PBEsol gives the (001) surface of W3Ge2Si4 (C2/m) (4.5 Å film) a surface formation energy of 2.29 J/m².

r2SCAN predicts that a sheet of 4H-NbSe2 (5-layer stack) has an electron work function of 5.75 eV. When NbSe2 (P63/mmc) is measured, the work function is 5.9 eV.

PET-OMat-S (machine-learned potential) gives the (010) face of ordered Zr0.25Ti0.75N (C2/m) (t_film = 4.6 Å) a surface formation energy of 2.65 J/m².

PET-OMAD-S (machine-learned potential) predicts that 2H-SiC has an average volume per atom of 10.4 A^3/atom. In experiments on SiC (P63mc), the volume is 10.34 Å³/atom (diffraction).

r2SCAN gives Cs2PbSnI6 (P4/mmm) a hole effective mass (harmonic mean over directions) of 0.065 mₑ.

PBE+D3(BJ) gives Li2SO (P63mc) an average volume per atom of 11.9 A^3/atom.

PBEsol predicts that diamond cubic Si (Fd-3m) has an average volume per atom of 20.0 A^3/atom. Measurements on it find a volume of 20.02 Å³/atom (diffraction).

LDA gives SiGeN2O (P21) an average volume per atom of 12.4 A^3/atom.